Simulation summary

optPBE-vdW run on CsY2TlSe4 in P-6m2, (11-20) slab, 8.3 Å thick layer finished: CBM depth below vacuum = 2.58 eV
GGA-PBEsol run on permingeatite (Cu3SbSe4), In_Sb center, 1/4 substitution finished: ΔE_sub = -1.06 eV
HSE run on Cr15Sb in Immm, near pair finished: density of states N(E) averaged over approximately EF ± 0.4 eV = 0.452 states/eV per atom
OFR2 run on Ti3Al7 in P-1, Ga_Al center (site 3 of 4), 1/21 substitution (remark: doubtful: it includes the strain energy of another functional's geometry) finished: ΔE_sub = -0.01 eV
GGA-PBEsol run on CaPb4S5 in Immm finished: formation enthalpy = -0.87 eV per atom
r2SCAN+rVV10 run on TiNi2Al5 in I4/mmm, (100) surface, 3.9 Å film finished: calculated band gap = 0.00 eV
rev-vdW-DF2 run on TaWSi4 in C2/m, Bi_Si center (next to 5 Si, 4 Ta and 1 W), 1/24 substitution finished: density of states N(E) averaged over approximately EF ± 0.4 eV = 0.246 states/eV per atom
GGA-PBEsol run on Hg3Zn2Te5 in C2 finished: B0 = 45 GPa
vdW-DF-C09 run on InAlPSb in Pmm2, Sb_P^× center (site 2 of 3), 24-atom supercell, referenced to the pure elements finished: E_f = 0.70 eV
r²SCAN run on hexagonal copper(I) phosphide, Sn_P center, 1/6 substitution finished: density of states N(E) averaged over approximately EF ± 0.4 eV = 0.171 states/eV per atom
GGA-PBEsol run on AgF2 in I4/mcm finished: volume per atom = 13.7 A^3/atom; vs measured: AgF2 (Pbca): volume 13.59 Å³/atom (diffraction)
GGA-PBEsol run on SnNi2S3 in P-3m1 finished: C13 = 49.37 GPa, C33 = 85.26 GPa, C44 = 36.78 GPa, maximum zone-centre vibrational frequency of the computational cell = 339.6 cm^-1, isotropic Poisson ratio (VRH) = 0.310, polycrystalline longitudinal sound velocity = 4.447 km/s
rVV10 run on TaNb2WS8 in R3m, Br_S center (site 5 of 8), 1/24 substitution finished: ΔE_sub = -0.09 eV
r²SCAN run on CePdSb2 in P4/nmm, Pd_Sb^× center (8-fold site), 32-atom supercell, referenced to the pure elements finished: E_f = 0.37 eV
HSE run on CaMnFeGe2 in I-4m2, (100) surface, 7.7 Å film finished: calculated band gap = 0.00 eV
HSE run on Zr8Cu in I4/mmm, (001) surface, 6.3 Å film finished: vacuum work function = 3.65 eV